{"compound": "Sc2Fe3Si", "space_group": "Amm2", "method": "DFT (r2SCAN)", "total magnetic moment per atom [μB/atom]": 0.88}
{"compound": "Ra3MgTa2O9", "space_group": "P-3m1", "method": "DFT (r2SCAN)", "ab-plane hole mass [mₑ]": 2.6, "effective mass of holes in the c direction [mₑ]": 2.8}
{"compound": "Sc2CS", "space_group": "R-3m", "method": "DFT (r2SCAN)", "C_abs/V of a small sphere in water (400–700 nm) [μm²/μm³]": 11, "C_abs/V of a small sphere in water (700–1350 nm) [μm²/μm³]": 2.9}
{"compound": "HfNiCuIn", "space_group": "F-43m", "method": "DFT (r2SCAN)", "Hf 5d projected DOS at the Fermi level (states/eV per Hf atom)": 0.66, "Ni 3d projected DOS at the Fermi level (states/eV per Ni atom)": 0.39, "Cu 3d projected DOS at the Fermi level (states/eV per Cu atom)": 0.12, "In 5s projected DOS at the Fermi level (states/eV per In atom)": 0.011, "In 5p projected DOS at the Fermi level (states/eV per In atom)": 0.21}
{"compound": "LaCu5Zn7", "space_group": "Imm2", "method": "DFT (r2SCAN)", "mean Bader charge on lanthanum atoms [e]": 1.42, "mean Bader charge on copper atoms [e]": -0.28, "mean Bader charge on zinc atoms [e]": -0.01}
{"compound": "BaMn4O8", "space_group": "I4/m", "method": "hybrid DFT (HSE06)", "size of the largest magnetic moment inside any manganese atomic sphere [μB]": 3.08}
{"compound": "Tl4Sm3ErS8", "space_group": "R-3m", "method": "hybrid DFT (HSE06)", "remark": "4f levels left out", "computed band gap [eV]": 2.12}
{"compound": "KAgIrF6", "space_group": "P312", "system": "193Ir Mössbauer spectrum", "method": "DFT (r2SCAN)", "chemical isomer shift of Ir relative to iridium metal [mm/s]": -1.69}
{"compound": "BaAuZn", "space_group": "Immm", "method": "DFT (r2SCAN)", "Ba 5p orbital occupancy per atom": 6.0, "DOS-weighted average of E − E_F over occupied Ba 5p states [eV]": -13.98, "Au 5d orbital occupancy per atom": 9.8, "DOS-weighted average of E − E_F over occupied Au 5d states [eV]": -4.60, "Zn 3d orbital occupancy per atom": 10, "DOS-weighted average of E − E_F over occupied Zn 3d states [eV]": -7.53}
{"compound": "Sr3Pd4Sn2", "space_group": "C2/m", "method": "DFT (r2SCAN)", "elastic stiffness C46 [GPa]": 5.6}
{"compound": "La2AsTe", "space_group": "R-3m", "method": "r2SCAN+rVV10", "unscreened Drude plasma energy [eV]": 3.64, "lowest principal unscreened plasma frequency [eV]": 3.24, "ħω of the lowest plasmon [eV]": 1.39, "photon-energy span of the clear window above the plasmon [eV]": 0.41, "solar-weighted absorptance of an optically thick sample [%]": 64, "visible transmittance T_vis at a film thickness of 10 nm [%]": 61}
{"compound": "Hf", "space_group": "Fm-3m", "measured": "Hf (P63/mmc): band gap 0 eV (a metal, no gap)", "method": "DFT (r2SCAN)", "computed band gap [eV]": 0.00}